crystal	space group	system	method	remark	result	experiment
Ca1 In2 Sn2	#164	in the CaIn2Ge2 lattice	OFR2	-	density of states within about 0.2 eV of the Fermi level 0.156 states/eV per atom	-
C1 Ge1 Si6	#160	ε_[1-100] = +1.6%, uniaxial	GFN1-xTB (tight binding)	-	calculated band gap 0.0 eV	-
Cs2 Na1 Sb1 Se4	#121	-	vdW-DF3-opt1	-	bulk modulus 17 GPa	-
Cd2 Ru1	#123	-	r2SCAN	without LO-TO splitting	highest zone-center phonon 228 cm⁻¹	-
fluorite-type CoSi2	Fm-3m	-1% biaxial strain in the (111) plane	SCAN+rVV10	-	volume 12 Å³ per atom	unstrained CoSi2 (Fm-3m): volume = 12.87 Å³/atom (diffraction)
Ga3 N7 Sc4	#160	-	HSE06	-	calculated smallest direct gap 2.353 eV; hole mass (harmonic mean over directions) 0.659 m_e	-
TaNbSi2C4	P3m1	-4.5% biaxial strain in the (10-10) plane, other dimensions held	PBEsol	-	lowest optical phonon at the zone centre (negative if imaginary) 46.02 cm⁻¹	-
Br4 Cl2 Hf1 In2	#12	-	r2SCAN	-	volume 31 Å³ per atom	-
Mg5 S1 Se2 Te3 Zn1	#6	-	r2SCAN	-	electron effective mass 0.22 electron masses	-
Hf1 N2 Ti1 Zr2	#38	-	LDA	-	density of states within about 0.2 eV of the Fermi level 0.523 states/eV per atom	-
Ir2 Mg1 Sn2	#164	-	HSE06	-	bulk modulus 144 GPa	-
Pt2 Ti1	#139	in the HfPt2 lattice	r2SCAN	-	resistivity times mean free path, ρλ (in the basal plane) 12.62 10⁻¹⁶ Ω m²; resistivity times mean free path, ρλ (along c) 17.95 10⁻¹⁶ Ω m²	-
In2GaAlN2P2	Amm2	-	HSE06	-	calculated band gap 0.0 eV	-
As1 Co4 La2 P3	#38	-	r2SCAN	-	lowest optical phonon at the zone centre (negative if imaginary) 98.39 cm⁻¹	-
Hf1 Ni1 Si1	#139	-	LDA	-	density of states within about 0.2 eV of the Fermi level 0.631 states/eV per atom	-
orthorhombic perovskite bismuth indate	#33	under biaxial strain of +1.5% in the (010) plane, other dimensions fixed	r2SCAN	-	energy relative to the unstrained cell 4.665 meV/atom; mean in-plane stress, positive in tension 3.378 GPa	-
C1 N1 S2 Y4	#10	-	PBEsol	-	density of states within about 0.2 eV of the Fermi level 0.210 states/eV per atom; shear modulus (Hill average) 83.99 GPa; Young's modulus (Hill average) 204.8 GPa; Poisson's ratio (Hill average) 0.219; longitudinal speed of sound in a polycrystal 6.690 km/s; transverse speed of sound in a polycrystal 4.011 km/s	-
Ag2CdGeTe2Se2	C2	-	GW (G0W0 from r2SCAN)	-	calculated band gap 0.6 eV	-
Ga3Al3P4Sb2	Pmm2	-	PBEsol	-	lowest optical phonon at the zone centre (negative if imaginary) 49.63 cm⁻¹	-
Ca3 O4 Pt1	#139	-	PBEsol	without LO-TO splitting	highest zone-center phonon 735 cm⁻¹	-
As1 Mg1 Rb1	#129	in the RbMgP lattice	r2SCAN	-	mean distance to the nearest neighbour 2.948 Å; mean distance from the As site to its 4 nearest neighbours 2.682 Å	-
Al2 N4 Sn1 Zn1	#121	-	PBEsol	-	bulk modulus 174 GPa	-
Cu2 Hg1 Se1 Sn1 Te3	#8	-	MACE-MPA-0 (machine-learned potential)	-	lowest optical phonon at the zone centre (negative if imaginary) 35.29 cm⁻¹	-
Y2In2AlN5	R-3m	-	MACE-MPA-0 (machine-learned potential)	-	lowest optical phonon at the zone centre (negative if imaginary) 68.05 cm⁻¹	-
Al1 Cs1 Se2	#15	-	GW (G0W0 from HSE06)	-	calculated smallest direct gap 4.778 eV	-
SrMg2PtGa	I4mm	-	r2SCAN	-	density 5.801 g/cm³; mean distance to the nearest neighbour 2.750 Å; lattice constant a 4.412 Å; lattice constant c 11.79 Å; mean distance from the Pt site to its 5 nearest neighbours 2.662 Å	-
C2 Ge1 Si5	#160	-	r2SCAN	-	density of states within about 0.2 eV of the Fermi level 0.131 states/eV per atom	-
InSnI2Br	Cm	-	r2SCAN	-	electron effective mass 0.41 electron masses	-
scheelite-type zirconium germanate	-	ε_biax = -0.8% in the (100) plane	LAK	-	calculated smallest direct gap 4.992 eV	-
Bi2O2Se (bismuth oxyselenide)	#139	ε_biax = +2% in the (100) plane	r2SCAN	-	lowest optical phonon at the zone centre (negative if imaginary) -46.39 cm⁻¹	-
InAl2BSb4	R3m	-	LDA	-	density of states within about 0.2 eV of the Fermi level 0.059 states/eV per atom	-
CaAcGaO4	I4mm	-	PBEsol	-	shear modulus (Hill average) 64.62 GPa; Young's modulus (Hill average) 169.2 GPa; elastic constant C11 232.6 GPa; elastic constant C12 107.0 GPa; elastic constant C13 118.0 GPa	-